DFT results

Pb5MgSe3S3 (#123); hybrid DFT (HSE06); V/N: 26.9 Å³/atom
PtP2O2 (#166); vdW-DF-cx; V/N: 15.3 Å³/atom
Pb5SnZnS7 (#160); DFT (PBEsol); V/N: 23.9 Å³/atom
rock-salt YS (Fm-3m); DFT-LDA; V/N: 19.9 Å³/atom; vs experimental value: volume = 20.65 Å³/atom (diffraction)
HfSn3S7Se (#160), under biaxial strain of -0.8% in the (0001) plane; DFT (r2SCAN); V/N: 23.7 Å³/atom
C14H12O8S4 (P-1); r²SCAN+D4; V/N: 11.1 Å³/atom; vs experimental value: volume = 11.43 Å³/atom (100 K, diffraction)
PuAl3 (Pm-3m), +1.5% biaxial strain in the (001) plane; DFT (r2SCAN); V/N: 19.2 Å³/atom
Ta2CrFe (#123); DFT (PBEsol); V/N: 14.0 Å³/atom
ScAuPd4 (#216); DFT (r2SCAN); V/N: 16.6 Å³/atom
CoIr3 (#221), under biaxial strain of -2.4% in the (001) plane; vdW-DF-C09; V/N: 12.9 Å³/atom
Ti3InN (Pm-3m), +1.2% biaxial strain in the (111) plane; PET-OMat-S+D3(BJ) (machine-learned potential); V/N: 14.4 Å³/atom
SOCl2 (P21/c), at 2 GPa; SevenNet-0+D3(BJ) (machine-learned potential); V/N: 19.3 Å³/atom
InGaAl2BSb5 (Cm); DFT (PBEsol); V/N: 27.5 Å³/atom
GdY3Ga4O12 (#6); SevenNet-0 (machine-learned potential); V/N: 11.5 Å³/atom
In4GaP4Sb (Imm2); DFT (r2SCAN); V/N: 26.2 Å³/atom
SnTaNbTe6 (#8); rVV10; V/N: 30.2 Å³/atom